Al5As2Sb3 (R3m)
functional: PBEsol
mean atomic volume: 26.6 A^3/atom

RuInPb (Imma)
functional: r²SCAN
mean atomic volume: 22.5 A^3/atom

Li2SnF6 (P321)
functional: PBEsol
mean atomic volume: 11.5 A^3/atom

TaNb3Fe4Co4Ga4 (P-43m)
functional: PBEsol
mean atomic volume: 12.6 A^3/atom

CoAg2Cu2 (Fmmm)
functional: PBEsol
mean atomic volume: 13.3 A^3/atom

Ba2TeSeS2 (Pm)
functional: MACE-MPA-0+D3(BJ) (machine-learned potential)
mean atomic volume: 30.9 A^3/atom

Sc5Ru4Au (P4/mmm)
functional: r²SCAN
mean atomic volume: 16.9 A^3/atom

Hf2Zr4AgAu (P4/mmm)
functional: SevenNet-l3i5 (machine-learned potential)
mean atomic volume: 21.6 A^3/atom

Ta2NiGe (P21/m)
functional: PBEsol
mean atomic volume: 15.1 A^3/atom

CuPt2NiAl4 (Pmmm)
functional: MACE-MPA-0 (machine-learned potential)
remark: doubtful: it relaxed to a cell whose proportions differ from the given one's by over 8%
mean atomic volume: 13.6 A^3/atom

AgInS2 (C2/m)
functional: r²SCAN
mean atomic volume: 24.0 A^3/atom
measured: AgInS2 (R-3m): volume 19.76 Å³/atom (diffraction)

Nb5Pd4Au (P4/mmm)
functional: PBEsol
mean atomic volume: 16.0 A^3/atom

Sr2Bi2O2S3 (C2/m)
functional: MACE-MPA-0 (machine-learned potential)
mean atomic volume: 23.6 A^3/atom

Ga2PbBr6 (R3)
functional: MACE-MPA-0+D3(BJ) (machine-learned potential)
mean atomic volume: 33.5 A^3/atom

InSn3 (I4/mmm)
functional: r²SCAN
remark: doubtful: it relaxed to a cell whose proportions differ from the given one's by over 8%
mean atomic volume: 26.7 A^3/atom

HfTiS4 (P2_1)
functional: r²SCAN
mean atomic volume: 19.0 A^3/atom